Within revPBE, FeMgTe$_{2}$ [P$\bar{4}$m2, No. 115] (remark: not the ground state) is found to have a net magnetization of 1.00 μB/atom.
hexagonal boron nitride ((0001) plane strained biaxially by -1.2%) was studied in r2SCANh, where its calculated minimum direct band gap equals 5.007 eV. When BN (hexagonal (layered), P63/mmc) is measured, the smallest direct gap is 6.42 eV (film, 300 K, photocurrent excitation spectroscopy).
WVS2Se2 [P-6m2] was studied in rev-vdW-DF2, where its DOS near E$_{F}$ (about ±0.2 eV) equals 0.272 states/eV per atom, its spin polarization around the Fermi energy equals -5.78 % and its largest local magnetic moment (spin contribution) equals 0.766 μ_B.
Within WC, YCrGe3 [P63/mmc] (spins alternating (0001) planes) is found to have a net magnetization of 0.00 μB/atom.
Within GGA-PBE, Ir3Pt [Cmmm] (+2.4% uniaxial strain along [100], other dimensions held) is found to have an average nearest-neighbor distance ⟨d$_{NN}$⟩ of 2.764 angstrom, a shortest center-to-vertex distance in the Ir coordination polyhedron of 2.764 angstrom and a maximum distance from Ir to its first-shell neighbors of 2.814 angstrom.
Within DFT-LDA, ZrSiCSn [P3m1, No. 156] is found to have a density of states at the Fermi level of 0.541 states/eV per atom.
CoNiF4 [Cmmm] was studied in GGA-PBE, where its largest local magnetic moment (spin contribution) equals 2.626 μ_B.
Within PET-OMat-S (machine-learned potential), Ga$_{2}$AlInS$_{6}$ [Cm, No. 8] (-0.75% axial strain in the [010] direction) is found to have a cell volume per atom of 20.8 Å³ per atom.
ScInN$_{2}$ [P3m1, No. 156] was studied in PET-OMat-S (machine-learned potential), where its K$_{0}$ equals 128 GPa.
Within r2SCAN meta-GGA, MgCdZnSe3 [P3m1] is found to have a cell volume per atom of 25.9 Å³ per atom.
Ni$_{3}$PdCo$_{2}$Fe$_{2}$ [Pmm2, No. 25] (+3% biaxial strain in (001), no Poisson relaxation) was studied in GGA-PBE, where its net magnetization equals 1.43 μB/atom.
hafnium zirconate [P4/mmm, No. 123] was studied in GGA-PBE, where its cell volume per atom equals 11.0 Å³ per atom.
Within TPSS, NbTaTiN$_{3}$ [Pmm2, No. 25] (+2% axial strain in the [001] direction) is found to have a DOS near E$_{F}$ (about ±0.4 eV) of 0.431 states/eV per atom.
Within PBE0@PBE, SnGe$_{7}$S$_{2}$Se$_{6}$ [Pm, No. 6] is found to have a calculated minimum direct band gap of 1.847 eV.
Mn$_{9}$V$_{3}$O$_{16}$ [C2, No. 5] was studied in PBE+U, where its net magnetization equals 0.08 μB/atom.
Within PBE+U, Mn$_{4}$O$_{3}$F$_{5}$ [Imm2, No. 44] is found to have an enthalpy of formation of -2.49 eV atom⁻¹.